Calculated properties

1. Sn₆AuPd₃ (R-3m), (11-20) surface plane, thickness t = 6.6 Å: DFT-HSE06 calculated energy band gap 0.00 eV
2. PdRhLaP₂ (P4/nmm), (100) surface plane, thickness t = 4.2 Å: DFT (LDA) calculated energy band gap 0.00 eV
3. PtFeO2, (11-20) film, about 8 Å thick (on the ordered crystal's own axes), with Cr for the outermost Fe: DFT-HSE06 calculated energy band gap 0.00 eV
4. Rh2ZnIn5 (P42/m): DFT-r2SCAN calculated energy band gap 0.00 eV
5. SnZnO₃ (Pnc2), (010) surface plane, thickness t = 15.6 Å: DFT-HSE06 calculated energy band gap 2.54 eV [experiment: bulk SnZnO3 (R-3): band gap 3.7 eV (powder, optical absorption)]
6. BaKSb (F-43m), (110) surface plane, thickness t = 17.3 Å: MGGAC calculated energy band gap 1.65 eV
7. AgKRbAs (P2₁/m): DFT-HSE06 calculated energy band gap 1.69 eV
8. Sc2SiS, (11-20) film, about 7 Å thick ({110} on the underlying cubic axes), with In for the outermost Sc: HSEsol+SOC calculated energy band gap 0.00 eV
9. Ni₂KTeSe (Cmcm): DFT-HSE06 calculated energy band gap 0.00 eV
10. BaSrIr4CuSb3 (I212121): TM calculated energy band gap 0.00 eV
11. half-Heusler CdNaAs: DFT-r2SCAN calculated energy band gap 0.00 eV
12. AlAuNiZr (P-3m1): r2SCAN+SOC calculated energy band gap 0.00 eV